Calculated properties

| formula | symmetry | case | theory | remark | result | measured |
|---|---|---|---|---|---|---|
| Pd₆CuAl₂ | Fmmm | - | PBEsol | - | min. optical phonon freq. at Γ (imag. as negative) 98.19 cm-1 | - |
| Cs2AgRhCl6 | Fm-3m | - | PET-OMAD-S (machine-learned potential) | - | longitudinal sound speed in the polycrystalline material 3.467 km s⁻¹; vt (polycrystal) 1.726 km s⁻¹; Debye temperature from elastic constants 196.4 K | - |
| antiperovskite Ti₃InN | - | (001)-plane biaxial strain: +2% | PBEsol+DMFT | - | largest local d moment surviving at long times in the paramagnet 0.292 μ_B; largest equal-time local magnetic moment of any d shell 1.635 μ_B; quasiparticle mass enhancement factor m*/mb 1.366 | - |
| Bi2PS | R-3m | - | r2SCAN | - | volume 25.0 Å3/atom | - |
| C₃₄H₂₀F₄O₂ | P-1 | at a pressure of 6 GPa | r2SCAN+D3(BJ) | - | theoretical Eg^dir 1.014 eV | - |
| MgCd₃Se₃Te | Pmm2 | - | PBEsol+D3(BJ) | - | density of states N(E) averaged over approximately EF ± 0.2 eV 0.221 states/eV per atom | - |
| Ag2MgI4 | Cmmm | - | PBEsol | - | volume 30.6 Å3/atom | - |
| BaYPt₄ | F-43m | - | r2SCAN | - | cell parameter a 7.817 Å; theoretical density 14.00 g cm⁻³; average distance from each atom to its closest neighbor 2.916 Å | - |
| Ga₄AlP₂As₃ | Imm2 | (010)-plane biaxial strain: -2.4% | r2SCAN | - | average electron effective mass 0.36 mₑ | - |
| BaAs₂H₈ | C2/m | - | HSE06+D3 | doubtful: it relaxed to a cell whose proportions differ from the given one's by over 8% | theoretical energy gap 2.78 eV | - |
| C₇H₁₆F₃NO₃S | P-1 | at a pressure of 2 GPa | r2SCAN+rVV10 | - | average electron effective mass 1.10 mₑ | - |
| alpha-tantalum hemicarbide | - | - | PBEsol | - | volume 13.6 Å3/atom | volume 13.77 Å³/atom (293 K, diffraction) |
| Ba₃Sb₂P₄ | C2/c | - | SevenNet-0 (machine-learned potential) | doubtful: it relaxed to a cell whose proportions differ from the given one's by over 8% | heat of formation -0.73 eV atom⁻¹ | - |
| CoMoAs₂ | P6₃/mmc | - | PBEsol | - | min. optical phonon freq. at Γ (imag. as negative) 112.2 cm-1 | - |
| TiAl₂ | Cmmm | - | revTPSS | - | volume 15.6 Å3/atom | volume 16.09 Å³/atom (diffraction) |
| Fe₁₄AlSn | Cmmm | - | HSE06 | - | theoretical energy gap 0.00 eV | - |
| CdZrO3 | R-3c | - | N12 | - | directionally averaged hole effective mass (harmonic mean) 2.327 mₑ | - |
| Hf₁₀Ga₆N | P-31m | +1.5% [11-20]/[1-100] shear strain | PET-MAD-S 1.6 (machine-learned potential) | - | energy difference ΔE with respect to the unstrained lattice 1.027 meV atom⁻¹; shear stress τ 1.229 GPa | - |
| Li₂InAlSSe₃ | P1 | - | r2SCAN | - | volume 23.8 Å3/atom | - |
| MoWCo₄Ni₂ | Cmmm | - | HSE12+SOC | - | theoretical energy gap 0.00 eV | - |
| TaMoAuAl₅ | Pmm2 | (100)-plane biaxial strain: +0.5% | r2SCAN+SOC | - | density of states N(E) averaged over approximately EF ± 0.2 eV 0.277 states/eV per atom | - |
| Zn₂Sn₂BiAsSb₂ | P1 | ε_[001] = +1.2%, uniaxial | SevenNet-l3i5 (machine-learned potential) | - | volume 31.8 Å3/atom | - |
| μ-Nb₆Co₇ | - | - | PBEsol+DMFT | - | largest local d moment surviving at long times in the paramagnet 0.460 μ_B; largest equal-time local magnetic moment of any d shell 1.763 μ_B; quasiparticle mass enhancement factor m*/mb 1.394 | - |
| HfZr₂TaSe₈ | P2/m | ε_[100] = +2.4%, uniaxial | optB88-vdW | - | density of states N(E) averaged over approximately EF ± 0.4 eV 0.335 states/eV per atom; energy difference ΔE with respect to the unstrained lattice 4.930 meV atom⁻¹; uniaxial stress (+ tensile, − compressive) 2.586 GPa | - |
| SrAu3Ga2 | P6/mmm | - | AM05 | without LO-TO splitting | highest Γ-point phonon frequency 216 cm-1 | - |
| LuPd₃B | Pm-3m | - | PET-OMat-S (machine-learned potential) | - | volume 15.6 Å3/atom | volume 13.68 Å³/atom (diffraction) |
| AlSi₄Mo₅ | P4/mmm | - | PET-OMAD-S (machine-learned potential) | - | shear modulus (VRH average) 26.97 GPa; polycrystalline Young's modulus (Hill) 77.38 GPa; c11 204.6 GPa; c12 199.9 GPa; c13 189.5 GPa; c33 213.1 GPa | - |
| TaNbIr₁₀ | C2/m | - | r2SCAN+SOC | doubtful: it includes the strain energy of another functional's geometry | heat of formation -0.43 eV atom⁻¹ | - |
| Rh5PtNi4 | P3m1 | -2.4% uniaxial strain along [0001] | SevenNet-0 (machine-learned potential) | - | energy difference ΔE with respect to the unstrained lattice 5.936 meV atom⁻¹; uniaxial stress (+ tensile, − compressive) -5.904 GPa | - |
| YZnGa | Imm2 | uniaxial [001] strain of -3%, laterally clamped | PBEsol | - | density of states N(E) averaged over approximately EF ± 0.2 eV 0.627 states/eV per atom; energy difference ΔE with respect to the unstrained lattice 8.778 meV atom⁻¹; uniaxial stress (+ tensile, − compressive) -4.611 GPa | - |
| Mg₄PdAg₂ | R-3m | - | MACE-MPA-0 (machine-learned potential) | - | shear modulus (VRH average) 22.78 GPa; polycrystalline Young's modulus (Hill) 59.63 GPa; c11 87.99 GPa; c12 42.28 GPa; c13 30.51 GPa; c33 86.92 GPa | - |
| Sr2Cr3As2O2 | I4/mmm | spins ferromagnetic | PBEsol | - | total magnetic moment per atom 0.78 μ_B/atom | - |